Computed values

YScN2 in No. 156 by PBEsol (remark: without LO-TO splitting) → highest zone-center phonon 600 cm⁻¹
germanium telluride in No. 31 by LDA (remark: doubtful; without LO-TO splitting) → highest zone-center phonon 128 cm⁻¹; vs experiment: GeTe (rhombohedral ferroelectric, R3m): highest zone-centre phonon 127 cm⁻¹ (Raman scattering)
ordered NaInTe0.5Se1.5 in No. 5, keeping the Ag2In2TeSe3 lattice by r²SCAN (remark: without LO-TO splitting) → highest zone-center phonon 245 cm⁻¹
TaNb2N in No. 12 by HSE06 (remark: without LO-TO splitting) → highest zone-center phonon 712 cm⁻¹
C49 hafnium digermanide by r²SCAN (remark: without LO-TO splitting) → highest zone-center phonon 238 cm⁻¹
ordered Ga0.5Al0.5As in No. 10 by PBEsol (remark: without LO-TO splitting) → highest zone-center phonon 394 cm⁻¹
GeSiC in No. 156, -3% strain along the [0001] axis, no transverse cell relaxation by r²SCAN (remark: without LO-TO splitting) → highest zone-center phonon 789 cm⁻¹
SnSi7 in Pmm2 by PET-OMAD-S (machine-learned potential) (remark: without LO-TO splitting) → highest zone-center phonon 491 cm⁻¹